First-principles data

Crystal	Symmetry	Method	V/N [Å³ per atom]	lab value
Na2TiTaS4	P2/m	r2SCAN meta-GGA	18.2	-
CaPdPtGe2	I-4m2	r2SCAN meta-GGA	18.8	-
BaZnGe	P63/mmc, hexagonal	r2SCAN+rVV10	27.2	volume = 27.68 Å³/atom (diffraction)
Ca4GeSeS4	I4, tetragonal	r2SCAN meta-GGA	23.3	-
Ni2ZnAl	Fm-3m	r2SCAN meta-GGA	11.7	-
AlSiF7	Imma, orthorhombic	r2SCAN meta-GGA	11.7	-
Na3AlF6	R3	r2SCAN meta-GGA	11.9	Na3AlF6 (P21/c): volume = 11.72 Å³/atom (diffraction)
Ta5SeS	I4mm	r2SCAN meta-GGA	18.4	-
KHgSbSe3	P213	r2SCAN meta-GGA	37.8	-
MoSe2O7	P1, triclinic	r2SCAN+rVV10	14.1	-
Sc2MoO6	P312	r2SCAN+rVV10	11.5	-
Li2PtCd2	R-3m	r2SCAN meta-GGA	16.8	-